HSE06 predicts that Sb substituting for Te in Cd3HgSe2Te2 (space group Amm2) (1 in 8) has a theoretical largest energy gap near the Fermi level of 0.471 eV and a theoretical HOMO-LUMO gap of 0.000 eV.

MS1 predicts that rhombohedral As2Ga6InP5 (space group R3m) has a theoretical largest energy gap near the Fermi level of 0.774 eV and a theoretical HOMO-LUMO gap of 0.774 eV.

optB86b-vdW gives a v_N^× center (site 3 of 6) in trigonal Al3GaN6Sc2 (space group P3m1) (48 atoms/cell) a theoretical largest energy gap near the Fermi level of 0.695 eV and a theoretical HOMO-LUMO gap of 0.000 eV.

BEEF-vdW predicts that a P_Sb center (next to 3 Al and 1 Ga) in rhombohedral ordered Ga0.2Al0.8As0.4Sb0.6 (space group R3m) (site fraction 1/12) has a theoretical largest energy gap near the Fermi level of 0.454 eV and a theoretical HOMO-LUMO gap of 0.454 eV.

r2SCAN gives an Ag_Pb center (site 2 of 3) in monoclinic MgPb3S5Sn (space group Cm) (site fraction 1/9) a theoretical largest energy gap near the Fermi level of 0.626 eV and a theoretical HOMO-LUMO gap of 0.000 eV.

HSE06 gives an O_S center in hexagonal Cd3SSeTe (space group P6_3mc) (site fraction 1/6) (remark: doubtful) a theoretical largest energy gap near the Fermi level of 0.576 eV.

DD-r²SCANH gives an O_i^× center in sodalite-type zinc(II) oxide (24 atoms/cell) a theoretical largest energy gap near the Fermi level of 3.614 eV and a theoretical HOMO-LUMO gap of 3.614 eV. In the lab, undoped ZnO (phase not stated) shows a band gap of 3.2 eV (near room temperature).

SCAN predicts that a La_Sc center in monoclinic S6Sb3Sc (space group P2_1/m) (site fraction 1/4) has a theoretical largest energy gap near the Fermi level of 0.991 eV and a theoretical HOMO-LUMO gap of 0.991 eV.

SG4 gives a Cl_S center (site 6 of 8) in monoclinic ordered Cd0.125Zn0.875S (space group Pm) (site fraction 1/16) a theoretical largest energy gap near the Fermi level of 1.792 eV and a theoretical HOMO-LUMO gap of 0.000 eV.

mBJ gives rhombohedral I6KNa2Y (space group R3) a theoretical largest energy gap near the Fermi level of 4.122 eV and a theoretical HOMO-LUMO gap of 4.122 eV.

HSE06 predicts that Ca substituting for Ta in M-type LuTaO4 (space group C2/c) (1 in 4) has a theoretical largest energy gap near the Fermi level of 3.187 eV, a theoretical HOMO-LUMO gap of 0.258 eV, a net spin magnetic moment per cell of 3 μ_B and a maximum site-projected spin moment of 0.704 μ_B.

DD-PBE0 gives a Zn_Mg^× center (site 1 of 2) in monoclinic CdMg4O6Zn (space group C2/m) (24 atoms/cell) a theoretical largest energy gap near the Fermi level of 4.669 eV and a theoretical HOMO-LUMO gap of 4.669 eV.

r²SCAN0 gives LaScTl2Se4 (space group P2/m) a theoretical largest energy gap near the Fermi level of 2.487 eV and a theoretical HOMO-LUMO gap of 2.487 eV.

HSE06 predicts that Al4PAsSb2 (space group Pmm2) has a theoretical largest energy gap near the Fermi level of 1.262 eV and a theoretical HOMO-LUMO gap of 1.262 eV.

HSE06+D3(BJ) predicts that a v_In^× center (site 2 of 6) in monoclinic In6SSe8 (space group Cm) (45 atoms/cell) (remark: doubtful: the cells may differ in a second way, such as a distortion that only some of them made, so their differences needn't come from the stated change) has a theoretical largest energy gap near the Fermi level of 1.033 eV and a theoretical HOMO-LUMO gap of 0.000 eV.

PBEsol gives Bi substituting for S (site 1 of 3) in Cs2Ag2ZrS3Se (space group P1) (1 in 12) (remark: doubtful) a theoretical largest energy gap near the Fermi level of 1.087 eV.

r2SCAN predicts that a Zr_In center in thortveitite-type indium germanate (site fraction 1/6) has a theoretical largest energy gap near the Fermi level of 2.766 eV and a theoretical HOMO-LUMO gap of 0.000 eV. In experiments on undoped In2Ge2O7 (C2/m), the band gap is 4.43 eV.

LDA gives β-ZnP2 (space group P21/c) a theoretical largest energy gap near the Fermi level of 0.678 eV and a theoretical HOMO-LUMO gap of 0.678 eV. Experiment gives ZnP2 (P21/c) a band gap of 1.6 eV (black modification (type 2), single crystal, 2 K, from D exciton series, E perpendicular to c).

PBEsol predicts that CoC6N6H8O2 (space group C2/m) (remark: doubtful) has a theoretical largest energy gap near the Fermi level of 1.280 eV.

HISS gives a Mn_Sb center (3-fold site) in monoclinic AsS2Sb2 (space group C2/m) (site fraction 1/12) a theoretical largest energy gap near the Fermi level of 0.424 eV, a theoretical HOMO-LUMO gap of 0.424 eV, a net spin magnetic moment per cell of 4 μ_B and a maximum site-projected spin moment of 4.414 μ_B.

DSH gives a Ni_V center in wakefieldite (yttrium orthovanadate) (site fraction 1/8) (remark: doubtful: the run may have ended in a false, metastable or unconverged electronic or spin state) a theoretical largest energy gap near the Fermi level of 3.092 eV, a theoretical HOMO-LUMO gap of 3.030 eV, a net spin magnetic moment per cell of 1 μ_B and a maximum site-projected spin moment of 2.201 μ_B. As measured, undoped YVO4 (I41/amd) has an optical gap of 4.0 eV (absorption edge, approximate).

HSE06 predicts that a Bi_Co center in monoclinic cobalt(II) pyrophosphate (space group C2/m) (site fraction 1/6) has a theoretical largest energy gap near the Fermi level of 3.252 eV, a theoretical HOMO-LUMO gap of 0.036 eV, a net spin magnetic moment per cell of 14 μ_B and a maximum site-projected spin moment of 2.714 μ_B.

PBE0 gives HgGa2Se2Te2 (space group C2) a theoretical largest energy gap near the Fermi level of 2.067 eV and a theoretical HOMO-LUMO gap of 2.067 eV.

HSE06 predicts that an As_O center (site 1 of 4) in monoclinic Ba2O3Zn (space group C2/c) (site fraction 1/12) (remark: doubtful: the run may have ended in a false, metastable or unconverged electronic or spin state) has a theoretical largest energy gap near the Fermi level of 1.800 eV, a net spin magnetic moment per cell of 0.000 μ_B and a maximum site-projected spin moment of 0.000 μ_B.

r2SCAN gives V substituting for Mg in NiAs-type MgTe (space group P63/mmc) (1 in 36) a theoretical largest energy gap near the Fermi level of 1.227 eV and a theoretical HOMO-LUMO gap of 1.227 eV. Measurements on undoped MgTe (F-43m) find a band gap of 3.5 eV (quoted in the Experimental column of Table 1).

r²SCAN+rVV10 predicts that an O_i^× center in monoclinic Cd2K2STe2 (space group C2/m) (28 atoms/cell) has a theoretical largest energy gap near the Fermi level of 1.653 eV and a theoretical HOMO-LUMO gap of 1.653 eV.

OFR2 predicts that monoclinic MgS2Se4Zn5 (space group Cm) has a theoretical largest energy gap near the Fermi level of 1.743 eV and a theoretical HOMO-LUMO gap of 1.743 eV.

HSE06 gives a B_Ga center in wurtzite gallium(III) arsenide (site fraction 1/18) a theoretical largest energy gap near the Fermi level of 1.257 eV and a theoretical HOMO-LUMO gap of 1.257 eV. When undoped GaAs (phase not stated) is measured, the band gap is 1.42 eV (298 K, direct, intrinsic).

DSH gives wolframite-type magnesium molybdate (space group P2/c) a theoretical largest energy gap near the Fermi level of 5.021 eV and a theoretical HOMO-LUMO gap of 5.021 eV. Measurements on MgMoO4 (C2/m) find an optical gap of 4.97 eV (the energy at which the edge's Urbach tails converge, from 100 to 500 K, by optical absorption, on a single crystal).

HSEsol gives a Te_As center in orthorhombic cobalt arsenic sulfide (space group Pca2_1) (site fraction 1/8) a theoretical largest energy gap near the Fermi level of 0.906 eV, a theoretical HOMO-LUMO gap of 0.000 eV, a net spin magnetic moment per cell of 1 μ_B and a maximum site-projected spin moment of 0.376 μ_B. In experiments on undoped CoAsS (cobaltite, Pca21), the band gap is 0.6 eV (298 K).

HSE06 gives Cd substituting for Ga in AgGaSe2 (space group P-4m2) (1 in 8) a theoretical largest energy gap near the Fermi level of 0.947 eV and a theoretical HOMO-LUMO gap of 0.000 eV. Experimentally, undoped AgGaSe2 (I-42d) has a band gap of 1.83 eV (direct).

TASK gives a Pd_Bi center in tetragonal bismuth oxyselenide (space group I4/mmm) (site fraction 1/10) a theoretical largest energy gap near the Fermi level of 1.483 eV and a theoretical HOMO-LUMO gap of 0.000 eV.